Computed values

| Crystal | Symmetry | System | Theory | Result | experiment |
|---|---|---|---|---|---|
| Cu2FeSr3O6 | C2/m | on the lattice of Ca3FeCu2O6 | HSE06 | largest spin moment on one atom 2.687 μB | - |
| B2 RuV | Pm-3m | - | HISS | volume 13 Å³ per atom | volume = 13.50 Å³/atom (diffraction) |